Simulation summary

- CuF2I2Sb (P4mm): PBE+D3 D(E) averaged from about 0.2 eV below to about 0.2 eV above EF 0.096 states/eV per atom
- CdO (P4/nmm): r²SCAN+rVV10 (remark: doubtful) D(E) averaged from about 0.2 eV below to about 0.2 eV above EF 0.080 states/eV per atom
- ordered Ta0.875Nb0.125 (Im-3m): PW91 D(E) averaged from about 0.2 eV below to about 0.2 eV above EF 1.416 states/eV per atom
- beta-FeB (Pnma), -2.4% biaxial strain in the (100) plane: DFT-PBE D(E) averaged from about 0.2 eV below to about 0.2 eV above EF 0.725 states/eV per atom, spin polarization P close to the Fermi level -72.06 %, maximum spin magnetic moment on a single atom 1.246 μB, mean biaxial stress (tension positive) -11.34 GPa [observed: unstrained FeB (Pnma): ordered moment = 1.1 μB (for Fe, 4 K, magnetisation)]
- NiGeC (F-43m): BLYP D(E) averaged from about 0.2 eV below to about 0.2 eV above EF 0.463 states/eV per atom, average Fermi velocity 5.693 10⁵ m/s
- Ag3As (Pm-3m): DFT-PBEsol D(E) averaged from about 0.2 eV below to about 0.2 eV above EF 0.301 states/eV per atom, polycrystalline shear modulus in the Voigt-Reuss-Hill approximation 29.36 GPa, Hill-averaged Young's modulus 81.09 GPa, single-crystal elastic constant C11 141.2 GPa, single-crystal elastic constant C12 99.63 GPa, single-crystal elastic constant C44 36.99 GPa
- N5NbTi4 (C2/m), biaxial ε∥ = +0.75%, (100) plane: optB88-vdW D(E) averaged from about 0.2 eV below to about 0.2 eV above EF 0.446 states/eV per atom
- C2CrTi (R-3m), biaxial ε∥ = -0.8%, (11-20) plane: DFT-PBEsol D(E) averaged from about 0.2 eV below to about 0.2 eV above EF 0.483 states/eV per atom, average Fermi velocity 2.875 10⁵ m/s, E_strained − E_unstrained 2.511 meV/atom, mean biaxial stress (tension positive) -5.367 GPa
- Hf3Sn (Fm-3m): PW91 D(E) averaged from about 0.2 eV below to about 0.2 eV above EF 1.622 states/eV per atom, average Fermi velocity 2.079 10⁵ m/s
- CuO2Sn (P4mm): DFT-PBE D(E) averaged from about 0.2 eV below to about 0.2 eV above EF 0.421 states/eV per atom, average Fermi velocity 3.472 10⁵ m/s
- L12 NbRu3, under an applied pressure of 10 GPa: optB88-vdW D(E) averaged from about 0.2 eV below to about 0.2 eV above EF 1.092 states/eV per atom, average Fermi velocity 5.050 10⁵ m/s
- CSi2 (I-4m2): DFT-PBEsol D(E) averaged from about 0.2 eV below to about 0.2 eV above EF 0.216 states/eV per atom, polycrystalline shear modulus in the Voigt-Reuss-Hill approximation 71.90 GPa, Hill-averaged Young's modulus 187.0 GPa, single-crystal elastic constant C11 212.1 GPa, single-crystal elastic constant C12 107.4 GPa, single-crystal elastic constant C13 125.0 GPa
- Co2Fe3Ni (P4/mmm), biaxial ε∥ = -1.5%, (001) plane: DFT-PBE D(E) averaged from about 0.2 eV below to about 0.2 eV above EF 1.105 states/eV per atom, spin polarization P close to the Fermi level -72.18 %, maximum spin magnetic moment on a single atom 2.772 μB, E_strained − E_unstrained 2.369 meV/atom, mean biaxial stress (tension positive) -1.865 GPa
- La2FeScO6 (P4/mmm), on the lattice of La2FeAlO6: AM05 D(E) averaged from about 0.2 eV below to about 0.2 eV above EF 0.272 states/eV per atom, spin polarization P close to the Fermi level -75.96 %, maximum spin magnetic moment on a single atom 1.851 μB
- VSn2S5Se (P3m1): rev-vdW-DF2 D(E) averaged from about 0.2 eV below to about 0.2 eV above EF 0.248 states/eV per atom, spin polarization P close to the Fermi level 90.56 %, maximum spin magnetic moment on a single atom 1.169 μB
- CoNiSi4 (P4/mmm), biaxial ε∥ = +1%, (001) plane: DFT-PBEsol D(E) averaged from about 0.2 eV below to about 0.2 eV above EF 0.180 states/eV per atom, E_strained − E_unstrained 1.577 meV/atom, mean biaxial stress (tension positive) 2.077 GPa